Computed values

La3Ag3Al8 (Immm) was studied in r2SCAN, where its elastic constant C11 equals 147 GPa, its elastic constant C12 equals 60.1 GPa, its elastic constant C13 equals 40.2 GPa, its elastic constant C22 equals 112 GPa, its elastic constant C23 equals 54.4 GPa and its elastic constant C33 equals 134 GPa.
Within r2SCAN, SmB2C2 (P4/mbm) is found to have a worst-axis resistivity scaling figure of merit ρ0 × λ of 15.3 ×10⁻¹⁶ Ω m².
Hg3OCl4 (P2_13) was studied in r2SCAN, where its mean atomic volume equals 25.3 Å3/atom. Experimentally, it has a volume of 24.81 Å³/atom (diffraction).
Within r²SCAN+rVV10, Ba2Bi2Se5 (Ima2) is found to have an average partial charge on barium by Bader partitioning of 1.48 e, an average partial charge on bismuth by Bader partitioning of 1.09 e and an average partial charge on selenium by Bader partitioning of -1.02 e.
SrPuO2I (P2_1/m) was studied in r²SCAN+rVV10, where its magnitude of ms(Pu) with SOC equals 3.94 Bohr magnetons.
Sr2InIrO6 (P21/c) was studied in r2SCAN, where its Vzz(Sr) equals -5.21 ×10²¹ V/m², its ηQ(Sr) equals 0.26, its unsigned quadrupole coupling constant (QCC) of Sr equals 38.4 MHz, its max. NQR freq. (Sr) equals 6.37 MHz, its Vzz(In) equals 6.23 ×10²¹ V/m² and its ηQ(In) equals 0.25.
Within r²SCAN+rVV10, K2LiU2S6 (C2/m) is found to have an average volume of potassium atoms by Bader partitioning of 21.7 Å³, an average volume of lithium atoms by Bader partitioning of 4.2 Å³, an average volume of uranium atoms by Bader partitioning of 18.9 Å³ and an average volume of sulfur atoms by Bader partitioning of 34.2 Å³.
YCoW2O8 (P2) was studied in r²SCAN+U, where its electron effective mass for density of states calculations equals 7.0 m_0, its effective density of states in the conduction band at 300 K equals 4.7e+20 cm^-3, its separation between the lowest conduction band and the next one of the same spin equals 0.04 eV, its effective mass (holes) equals 26 m_0, its effective hole mass for density of states calculations equals 12 m_0 and its effective density of states at the valence band edge at 300 K equals 1e+21 cm^-3.